Simulation summary

At the r2SCAN+rVV10 level, zinc-blende BeSe shows a formation energy per atom of -0.94 eV atom⁻¹.
At the PBE level, Cu3SbSe3 (Pnma) shows a formation energy per atom of -0.13 eV atom⁻¹. In the lab, Cu3SbSe3 (Pnma) shows a formation enthalpy of -164 kJ/mol, or -0.2428 eV/atom (powder, 298 K, EMF).
At the r2SCAN level, CaB3O3(OH)5·4H2O (P21/c) shows a formation energy per atom of -1.63 eV atom⁻¹.
According to PBEsol, CuN3 (I41/a) has a formation energy per atom of 0.54 eV atom⁻¹. In experiments on CuN3 (I41/a), the formation enthalpy is 66.7 kcal/mol, or 0.723 eV/atom (298 K).
At the optB86b-vdW level, Au2Zr (I4/mmm) shows a formation energy per atom of -0.63 eV atom⁻¹.
According to PBEsol, RbYTe2O6 (Pnma) has a formation energy per atom of -1.93 eV atom⁻¹.
According to revPBE+D3, FeErO3 orthoferrite has a formation energy per atom of -2.43 eV atom⁻¹. Experimentally, FeErO3 (Pnma) has a formation enthalpy of -1397 kJ/mol (compiled experimental thermochemistry).
At the rev-vdW-DF2 level, argyrodite Ag8GeS6 (remark: it relaxed far from the starting structure) shows a formation energy per atom of -0.15 eV atom⁻¹. Measurements on Ag8GeS6 (Pna21) find a formation enthalpy of -287.9 kJ/mol (powder, 298 K, EMF with Ag4RbI5 solid electrolyte).